Calculated properties

* LaLuAl2O6 (P-3m1, trigonal), P = 6 GPa: DFT-PBEsol atomic volume 12.0 Å^3/atom
* BaMgTe4 (P21/c, monoclinic): DFT-PBEsol atomic volume 36.1 Å^3/atom
* SnGe2S3 (C2/m, monoclinic): DFT (LDA) atomic volume 20.1 Å^3/atom
* double perovskite Sr2NiMoO6 (I4/m, tetragonal), uniaxial [100] strain of +1%: DFT-PBEsol atomic volume 12.0 Å^3/atom [observed: unstrained Sr2NiMoO6 (I4/m): volume 12.16 Å³/atom (diffraction)]
* ScTaB4 (Pmmm, orthorhombic), (001) in-plane biaxial strain of -0.5%: PET-OMAD-S (machine-learned potential) atomic volume 9.1 Å^3/atom
* pre-perovskite PbTiO3 (I4/m, tetragonal): DFT-PBE atomic volume 15.3 Å^3/atom [observed: volume 14.65 Å³/atom (293 K, diffraction)]
* 3R-MoS2 (R3m, rhombohedral): optB88-vdW atomic volume 18.4 Å^3/atom [observed: volume 17.73 Å³/atom (diffraction)]
* B2Al4PAs5 (Cm, monoclinic): DFT-PBEsol atomic volume 19.1 Å^3/atom
* WAg (Cmmm, orthorhombic): DFT-PBE atomic volume 16.7 Å^3/atom
* TaNbP2 (Imm2, orthorhombic), (010) in-plane biaxial strain of -2.4%: DFT-r2SCAN atomic volume 15.4 Å^3/atom
* Pb2Sn4Se3Te3 (P2/m, monoclinic), (001) in-plane biaxial strain of -2.4%: PET-MAD-S 1.6 (machine-learned potential) atomic volume 30.1 Å^3/atom
* ErAgOS (I-4m2): DFT-PBE atomic volume 18.0 Å^3/atom